First-principles data

| formula | symmetry | system | functional | remark | result | experiment |
|---|---|---|---|---|---|---|
| IrCuAl2 | P4/mmm | -3% biaxial strain in the (100) plane, other dimensions held | PBE | without LO-TO splitting | highest phonon wavenumber at q = 0 (without LO–TO splitting) 421 1/cm | - |
| hcp nickel | P63/mmc | +0.8% uniaxial strain along [1-100] | PBEsol | without LO-TO splitting | highest phonon wavenumber at q = 0 (without LO–TO splitting) 306 1/cm | - |
| WMoS2Se2 | P-6m2 | - | PBE | - | average electron effective mass 0.63 m0 | - |
| R-diniobium pentoxide | - | +1.5% uniaxial strain along [010] | PBEsol | - | volume 14 Å³/atom | unstrained Nb2O5 (C2/m): volume = 14.64 Å³/atom (diffraction) |
| Sr4As2O | I4/mmm | - | PBEsol | without LO-TO splitting | highest phonon wavenumber at q = 0 (without LO–TO splitting) 357 1/cm | - |
| FePd2Ni3 | P4mm | on the lattice of FeCo2Ni3 | vdW-DF | - | near-Fermi-level density of states (DOS, window half-width ≈ 0.2 eV) 1.172 states/eV per atom; spin polarisation near the Fermi level -62.01 %; largest atomic spin magnetic moment 2.581 Bohr magnetons | - |
| ordered Si0.5Ge0.5 | P-6m2 | - | PBE | - | lowest ω_opt(Γ) (< 0 if imaginary) 70.49 1/cm | - |
| Ag6CSe | P-6m2 | - | r2SCAN | - | near-Fermi-level density of states (DOS, window half-width ≈ 0.2 eV) 0.251 states/eV per atom | - |
| hexagonal-diamond Ge | P63/mmc | - | PBEsol | - | lowest ω_opt(Γ) (< 0 if imaginary) 40.47 1/cm | - |
| YReFe2Si2 | Cmmm | - | PET-OMat-S (machine-learned potential) | - | arithmetic mean of the Voigt and Reuss shear moduli 82.80 GPa; VRH-averaged elastic modulus E 209.7 GPa; isotropic Poisson ratio (VRH) 0.266; speed of sound (longitudinal, polycrystalline) 5.629 km/s; transverse elastic wave velocity in the polycrystal 3.176 km/s; Debye temperature derived from elastic moduli 427.1 K | - |
| lead hafnium oxide | Amm2 | +2.4% biaxial strain in the (100) plane | r2SCAN | - | hole conductivity effective mass (directional harmonic mean) 0.601 m0; average in-plane stress (tensile positive) 5.783 GPa | - |
| Hg5S2Se2Te | C222 | - | TPSS | - | calculated VBM–CBM gap 0.0 eV | - |
| HfVNb2N4 | P2/m | - | PET-OMat-S (machine-learned potential) | without LO-TO splitting | highest phonon wavenumber at q = 0 (without LO–TO splitting) 582 1/cm | - |
| hexagonal cadmium(II) telluride | P63mc | - | r2SCAN+D3(BJ) | - | bulk modulus K 42 GPa | CdTe (cubic ZnS type, F-43m): bulk modulus = 42 GPa (mean cation polyhedral modulus, equals crystal's by symmetry) |
| FeBiI | Pmn21 | -0.75% uniaxial strain along [001] | PBEsol | - | a 3.744 Å; b lattice parameter 5.847 Å; c 6.469 Å; ρ 9.185 g/cc; average distance from each atom to its closest neighbor 2.606 Å; d_min(Bi–first shell) 2.606 Å | - |
| α-ytterbium(II) hydride | - | -1% uniaxial strain along [100] | MACE-MPA-0 (machine-learned potential) | - | volume 11 Å³/atom | unstrained YbH2 (Pnma): volume = 11.78 Å³/atom (diffraction) |
| In4Ga3As3Sb4 | Cm | at 3 GPa | LDA | - | calculated VBM–CBM gap 0.0 eV | - |
| KCa4AsO3 | P-6m2 | - | MACE-MPA-0 (machine-learned potential) | - | volume 24 Å³/atom | - |
| Sr2FeO3F | P4/nmm | +0.5% biaxial strain in the (001) plane | HSE06 | - | magnetic moment per atom 0.7 μB per atom | - |
| NaLiTe | P4/nmm | - | PBE | - | bulk modulus K 24 GPa | - |
| HfSiC2 | P3m1 | - | PET-OMAD-S (machine-learned potential) | without LO-TO splitting | highest phonon wavenumber at q = 0 (without LO–TO splitting) 868 1/cm | - |
| cuprostibite (dicopper antimonide) | - | - | WC | - | near-Fermi-level density of states (DOS, window half-width ≈ 0.2 eV) 0.319 states/eV per atom | - |
| In2GaAlSb4 | Pmm2 | - | PBE | - | ΔE relative to the Pm configuration 3.535 meV atom⁻¹ | - |
| AuInSn | Amm2 | - | LDA | doubtful: it includes the strain energy of another functional's geometry | heat of formation -0.2 eV per atom | - |